formula	symmetry	system	method	remark	result	measured
C18H4F4N4S4	P-1	at 2 GPa	r²SCAN+D3(BJ)	-	hole conductivity effective mass (directional harmonic mean) 1.382 m_0	-
LaAuTiO4	P4/nmm	at 9 GPa	DFT-PBEsol	-	computed band gap 0.0 eV	-
orthorhombic FeCo$_{2}$Ir$_{2}$ZnGa$_{2}$	Fmm2, No. 42	-	MACE-MPA-0 (machine-learned potential)	-	mean atomic volume 13 Å3/atom	-
rhombohedral Sc$_{3}$Fe$_{2}$Ru$_{6}$Ni	R$\bar{3}$m, No. 166	-	PET-OMat-S (machine-learned potential)	-	enthalpy of formation -0.2 eV/atom	-
orthorhombic ordered Mg$_{0.5}$Hg$_{0.5}$Te	Pmn2$_{1}$, No. 31	-	DD-r²SCANH	-	computed band gap 1.4 eV	-
cubic Rh$_{7}$Au	Fm$\bar{3}$m, No. 225	-	GFN1-xTB (tight binding)	-	lowest zone-center optical phonon frequency (negative if imaginary) 107.0 cm^-1	-
rhombohedral ordered Hg$_{0.25}$Zn$_{0.75}$S$_{0.5}$Te$_{0.5}$	R3m, No. 160	-	DFT-PBEsol	-	cell length a 4.099 Å; unit-cell parameter c 40.98 Å; ρ 5.983 g/cc; mean nearest-neighbor separation 2.453 Å	-
orthorhombic Al$_{2}$Se$_{3}$	Pna2$_{1}$, No. 33	1.5 GPa	PBE0	-	computed band gap 2.6 eV	Al2Se3 (α) at ambient pressure: band gap = 3.1 eV
tetragonal BaPdPb$_{3}$	I4mm, No. 107	-	vdW-DF-C09	-	enthalpy of formation -0.5 eV/atom	-
hexagonal V$_{6}$NiBi$_{2}$	P$\bar{6}$2m, No. 189	in the unit cell of Ti$_{6}$NiBi$_{2}$	DFT-r2SCAN	doubtful	polycrystalline transverse sound velocity 1.900 km/s; elastic Debye temperature θ$_{D}$ 239.7 K	-
In2Al3P5	R3m	-2% biaxial strain in the (0001) plane	DFT (LDA)	-	electron effective mass 0.34 m_0	-
tetragonal Ba$_{6}$MgCu	I4/mmm, No. 139	-	MS-B86bl	-	mean density of states in a window of roughly ±0.2 eV centred on E$_{F}$ 1.220 states/eV per atom	-
CuGeBiSe	R3m	-	DFT-r2SCAN	-	enthalpy of formation -0.1 eV/atom	-
monoclinic La$_{4}$SiO$_{8}$	C2/m, No. 12	-	DFT-PBEsol	-	computed direct gap E$_{g}$,dir 2.706 eV	-
trigonal LiAcFeH$_{6}$	P3m1, No. 156	ε_[0001] = -1%, uniaxial	DFT-PBEsol	doubtful	hole conductivity effective mass (directional harmonic mean) 6.180 m_0	-
WIn2OF5	I4mm	at 6 GPa	DFT-r2SCAN	-	cell length a 5.688 Å; unit-cell parameter c 8.410 Å; ρ 6.402 g/cc; mean nearest-neighbor separation 2.093 Å; shortest bond length from O to its first coordination sphere 1.736 Å; longest O bond length in the first coordination shell 1.736 Å	-
tetragonal TiNb$_{2}$In	P4$_{2}$/mmc, No. 131	-	DFT-PBEsol	-	K$_{0}$ 150 GPa	-
tetragonal LaFeIrGa$_{2}$	I$\bar{4}$m2, No. 119	in the unit cell of LaFeIrSi$_{2}$	PBEsol+DMFT	-	computed band gap 0.0 eV	-
tetragonal Pd$_{12}$AuSn$_{3}$	P4/mmm, No. 123	ε_[001] = +1%, uniaxial	DFT-PBEsol	-	mean atomic volume 16 Å3/atom	-
SrAlGeH	P3m1	+2% biaxial strain in the (10-10) plane, other dimensions held	DFT-r2SCAN	doubtful: the cell may not be fully relaxed; without LO-TO splitting	maximum zone-center phonon frequency (no LO-TO splitting) 1295 cm^-1	unstrained SrAlGeH (P3m1): highest zone-centre phonon = 1220 cm⁻¹ (powder, FT-IR absorption in a KBr pellet)
trigonal TiV$_{3}$In$_{2}$C$_{2}$	P3m1, No. 156	-	DFT-HSE06	-	mean density of states in a window of roughly ±0.2 eV centred on E$_{F}$ 0.355 states/eV per atom	-
W3TaS6Se2	P3m1	-	DFT-r2SCAN	-	mean density of states in a window of roughly ±0.4 eV centred on E$_{F}$ 0.179 states/eV per atom	-
monoclinic KCN	Cc, No. 9	2 GPa	mTASK	-	strong optical absorption onset E$_{onset}$ at 10 μm⁻¹ 8.275 eV; reflectance at 589 nm 3.274 %; index of refraction at 589 nm 1.442; extinction coefficient at 589 nm 0.000; index of refraction at 193 nm 1.574; extinction coefficient at 193 nm 0.000	KCN (Fm-3m) at ambient pressure: refractive index = 1.41 (single crystal, at 589 nm, 298 K)
Na2PtC6N6	P-31m	+1% biaxial strain in the (0001) plane	r²SCANh	-	computed direct gap E$_{g}$,dir 6.891 eV	-
MnMoS4Cl	P4/nmm	-	PBEsol+DMFT	-	computed band gap 0.0 eV	-
monoclinic Au$_{5}$Ge	C2/m, No. 12	-	DFT-PBEsol	-	mean density of states in a window of roughly ±0.2 eV centred on E$_{F}$ 0.269 states/eV per atom	-
triclinic V$_{2}$WSiGe$_{5}$	P1, No. 1	ε_[010] = -1.2%, uniaxial	PET-MAD-S 1.6 (machine-learned potential)	-	mean atomic volume 14 Å3/atom	-
monoclinic GeMoSe$_{3}$Te	Pm, No. 6	in the unit cell of SnMoSe$_{3}$Te	r²SCAN+rVV10	-	mean nearest-neighbor separation 2.570 Å; mean distance d$_{avg}$ of the 6 nearest atoms from the Ge site 2.742 Å	-
trigonal GaSnO$_{3}$	P$\bar{3}$1m, No. 162	-	vdW-DF3-opt1	-	hole conductivity effective mass (directional harmonic mean) 0.780 m_0	-
MgMnF6	P312	-	mTASK	-	maximum local spin moment 3.021 μB	-
rhombohedral ReB$_{3}$	R$\bar{3}$m, No. 166	-	SCAN+rVV10	-	enthalpy of formation 0.0 eV/atom	-
orthorhombic GdCu$_{2}$	Imma, No. 74	+3% biaxial (001) strain at constant perpendicular cell length	DFT-PBEsol	-	mean nearest-neighbor separation 2.668 Å; shortest bond length from Cu to its first coordination sphere 2.509 Å; longest Cu bond length in the first coordination shell 3.183 Å	-